{"compound": "Si₂SeS₃", "space_group": "Cm, No. 8", "method": "PBE+D3(BJ)", "volumetric mass density [g/cm3]": 2.607, "average nearest-neighbor distance ⟨d_NN⟩ [Å]": 2.171, "cell length a [Å]": 11.06, "unit-cell edge length b [Å]": 5.601, "unit-cell parameter c [Å]": 5.462, "β (conventional cell) [deg]": 119.4}
{"compound": "Pt₂Ni₂SiGe₃", "space_group": "Pm, No. 6", "system": "Zn_Pt center (next to 5 Ge, 4 Ni and 1 Si), 1 in every 8 substituted", "method": "DFT (PBEsol)", "mean density of states in a window of roughly ±0.4 eV centred on E_F [states/eV per atom]": 0.339}
{"compound": "Hf-Nb-Al compound HfNbAl₆", "space_group": "C2/m, No. 12", "method": "DFT (PBE)", "calculated E_g [eV]": 0.0}
{"compound": "titanium platinum silicide (TiPtSi₂)", "space_group": "Pm, No. 6", "system": "neutral Vac_Pt center (next to 2 Pt, 6 Si and 2 Ti), 32 atoms per supercell, pure elements as reference", "method": "PET-OMat-S (machine-learned potential)", "defect formation energy [eV]": 2.8}
{"compound": "GaAlAsSb", "space_group": "P3m1, No. 156", "system": "neutral Vac_Al center, biaxial ε_∥ = -2%, (0001) plane in the ordered lattice's basis, cell size 36 atoms, μ_i at pure-element values", "method": "DFT (LDA)", "remark": "doubtful", "defect formation energy [eV]": 1.9}
{"compound": "lead zirconium titanium oxide (Pb₃ZrTi₂O₉)", "space_group": "Cm, No. 8", "system": "neutral Zr_Pb center (5-fold site), 30 atoms per supercell, pure elements as reference", "method": "DFT (PBEsol)", "defect formation energy [eV]": -2.3}
{"compound": "mercury zinc telluride (Hg₄ZnTe₅)", "space_group": "Imm2, No. 44", "method": "PET-OMat-S+D3(BJ) (machine-learned potential)", "volume [Å3/atom]": 34}
{"compound": "calcium beryllium germanide (CaBe₂Ge₂)", "space_group": "P4/nmm, No. 129", "system": "Ga_Ge center (4-fold site), 25% Ga substitution", "method": "SCAN", "mean density of states in a window of roughly ±0.4 eV centred on E_F [states/eV per atom]": 0.164}
{"compound": "α-quartz SiO2", "space_group": "P3221", "method": "DFT (r2SCAN)", "volume [Å3/atom]": 13, "lab value": "volume = 12.56 Å³/atom (diffraction)"}
{"compound": "In₂Al₂PAs₃(010) slab", "space_group": "Cm, No. 8", "system": "thickness t = 6.1 Å", "method": "DFT (LDA)", "VBM depth below vacuum [eV]": 5.4}
{"compound": "monoclinic LiYO2", "space_group": "P21/c", "system": "(010) surface, 12.2 Å film", "method": "DFT (PBEsol)", "average nearest-neighbor distance ⟨d_NN⟩ [Å]": 1.963, "vertical distance between the film's topmost and bottommost nuclei [Å]": 10.37, "minimum nearest-neighbour distance [Å]": 1.828}
{"compound": "scandium aluminum indium nitride (ScAl₂InN₄)", "space_group": "R-3m, No. 166", "method": "DFT (LDA)", "remark": "doubtful: it includes the strain energy of another functional's geometry", "ΔE_mix vs. R-3m Sc₃InN₄ and R-3m Al₃InN₄ [meV atom⁻¹]": 21.03}
{"compound": "Ti2SiGe", "space_group": "P-6m2", "system": "neutral C interstitial, 36-atom cell", "method": "DFT (PBEsol)", "maximum host-atom displacement [Å]": 0.135}
{"compound": "yttrium aluminum nitride (YAl₃N₄)", "space_group": "Cm, No. 8", "system": "(010) slab, thickness t = 4.9 Å", "method": "DFT (PBE)", "surface energy [J/m²]": 1.4}
{"compound": "barium strontium calcium fluoride (BaSrCa₄F₁₂)", "space_group": "C2/m, No. 12", "method": "DFT (PBE)", "bulk modulus B [GPa]": 70}
{"compound": "lead titanium chloride (PbTiCl₆)", "space_group": "R3, No. 146", "system": "2D slab, thickness 1 layer", "method": "DFT (LDA)", "energy of cleavage [J/m²]": 0.2}
{"compound": "MoSeTe", "space_group": "P6₃mc, No. 186", "method": "DFT (LDA)", "C13 [GPa]": 15.10, "C33 [GPa]": 58.30, "C44 [GPa]": 24.57, "ν_VRH": 0.193}
{"compound": "fcc Zr(111) slab", "system": "thickness t = 5.1 Å", "method": "DFT (PBE)", "surface energy [J/m²]": 1.5, "lab value": "Zr (α (hcp), P63/mmc): mean surface energy = 1.9 J/m²"}
{"compound": "tungsten phosphide (WP₂)", "space_group": "Cmc2₁, No. 36", "system": "(010) slab, thickness t = 16.6 Å", "method": "DFT (LDA)", "average nearest-neighbor distance ⟨d_NN⟩ [Å]": 2.265, "vertical distance between the film's topmost and bottommost nuclei [Å]": 15.66, "minimum nearest-neighbour distance [Å]": 2.141}
{"compound": "Si₃C(11-20) slab", "space_group": "R3m, No. 160", "system": "thickness t = 9.9 Å", "method": "DFT (PBEsol)", "mean density of states in a window of roughly ±0.2 eV centred on E_F [states/eV per atom]": 0.306}
{"compound": "scandium aluminum nitride (ScAlN₂)", "space_group": "P4/mmm, No. 123", "method": "PET-OMat-S (machine-learned potential)", "volume [Å3/atom]": 10}
{"compound": "titanium ruthenium oxide (TiRu₃O₈)", "space_group": "Cmmm, No. 65", "system": "Cl_O center (site 3 of 3), 1 in every 16 substituted", "method": "DFT (PBEsol)", "mean density of states in a window of roughly ±0.4 eV centred on E_F [states/eV per atom]": 0.600}
{"compound": "KNbO3", "space_group": "Amm2", "system": "neutral O vacancy (5-fold site), 30-atom cell, from the pure elements", "method": "DFT (PBEsol)", "remark": "doubtful: it relaxed to a cell whose proportions differ from the given one's by over 8%", "defect formation energy [eV]": 5.4}
{"compound": "rhombohedral Bi(0001) slab", "system": "thickness t = 19.2 Å", "method": "DFT (LDA)", "remark": "doubtful", "mean density of states in a window of roughly ±0.2 eV centred on E_F [states/eV per atom]": 0.145}
{"compound": "wurtzite GaP", "space_group": "P63mc", "system": "(10-10) surface, 9.9 Å film", "method": "DFT (r2SCAN)", "conduction band minimum below the vacuum level [eV]": 3.8, "lab value": "GaP (zincblende, F-43m): electron affinity = 3.8 eV (298 K)"}
{"compound": "Al-Ir compound AlIr", "space_group": "R-3m, No. 166", "system": "(11-20) slab, thickness t = 7.0 Å", "method": "DFT (PBE)", "remark": "doubtful: it includes the strain energy of another functional's geometry", "surface energy [J/m²]": 2.0}
{"compound": "indium gallium selenide (InGaSe₂)", "space_group": "P4/nbm, No. 125", "method": "r²SCAN+SOC", "remark": "doubtful: it includes the strain energy of another functional's geometry", "formation energy from the elements [eV atom⁻¹]": -0.5}
{"compound": "hafnium molybdenum phosphide (HfMoP)", "space_group": "P-62m, No. 189", "system": "(10-10) slab, thickness t = 6.0 Å", "method": "DFT (PBE)", "workfunction [eV]": 4.0}
{"compound": "CaTiO₂Te(11-20) slab", "space_group": "P3m1, No. 156", "system": "thickness t = 5.5 Å", "method": "DFT (PBEsol)", "remark": "doubtful: it includes the strain energy of another functional's geometry", "surface energy [J/m²]": 0.5}
{"compound": "orthorhombic MgSiN2", "space_group": "Pna21", "system": "(100) surface, 8.0 Å film", "method": "PW91", "calculated direct band gap [eV]": 2.172, "lab value": "MgSiN2 (Pna21): smallest direct gap = 6.35 eV (film, optical transmittance)"}
{"compound": "ZrSiO", "space_group": "P4/nmm", "system": "neutral Zr vacancy, 24-atom cell, from the pure elements", "method": "DFT (PBEsol)", "defect formation energy [eV]": 3.0}
{"compound": "W2MoN3", "space_group": "P-6m2", "system": "(11-20) surface, 5.7 Å film", "method": "DFT (r2SCAN)", "mean density of states in a window of roughly ±0.2 eV centred on E_F [states/eV per atom]": 0.296}